Simulation summary

## Rb2AgAuBr6 [C2/m]
r²SCAN+rVV10 results
volume: 30.5 Å³/atom

## BaCuGe₃ [I4mm]
DFT (r2SCAN) results
volume: 21.2 Å³/atom

## YMnZn [P6₃/mmc]
DFT (r2SCAN) results
volume: 20.9 Å³/atom

## NaCl-type lutetium nitride
r²SCAN+rVV10 results
volume: 13.2 Å³/atom
lab value: volume = 13.53 Å³/atom (diffraction)

## Co(OH)2 [C2/m]
r²SCAN+U results
volume: 8.1 Å³/atom

## La₃Yb₂Sb₃As [P6₃/mcm]
DFT (r2SCAN) results
volume: 30.2 Å³/atom

## Na2CdSe2 [Ibam]
DFT (r2SCAN) results
volume: 26.3 Å³/atom

## K₂GeSe₃ [P-1]
r²SCAN+rVV10 results
volume: 30.8 Å³/atom

## YFeN₂ [I-42d]
r²SCAN+rVV10 results
volume: 13.0 Å³/atom

## Na₄WO₅ [I4/m], NSP calculation
DFT (r2SCAN) results
volume: 12.2 Å³/atom

## Mg₃Au [P6₃cm]
DFT (r2SCAN) results
volume: 19.9 Å³/atom
lab value: Mg3Au (P-3c1): volume = 19.96 Å³/atom (diffraction)

## RaHfBr₆ [R-3]
r²SCAN+rVV10 results
volume: 35.3 Å³/atom